Calculated properties

Na₃Ba₃BiP₂ (space group #174), applied [0001]–[112̄0] shear of +1.8%
functional: HSE06@PBE
computed smallest direct gap: 1.114 eV

MgGeN2 (space group P3m1)
functional: DFT-PBEsol
remark: doubtful: the gap is so narrow that the bands may be crossed or inverted
computed smallest direct gap: 0.083 eV
experiment: MgGeN2 (Pna21): band gap = 4.28 eV (film, optical transmittance)

La₂GeSiO₇ (space group #8), with the lattice vectors of In₂GeSiO₇
functional: optB88-vdW
computed smallest direct gap: 4.446 eV

CsLiSe₂ (space group #194)
functional: HSE06@PBE
computed smallest direct gap: 2.348 eV

HfSSe (space group #156)
functional: DFT (LDA)
computed smallest direct gap: 1.456 eV

MgZn₂Te₃ (space group #8)
functional: PBEsol0
computed smallest direct gap: 2.716 eV

ZrPbGeSiO8 (space group P2)
functional: DFT-PBE
computed smallest direct gap: 1.197 eV

NaNCO (space group R3m)
functional: GW (G₀W₀@PBEsol)
computed smallest direct gap: 7.836 eV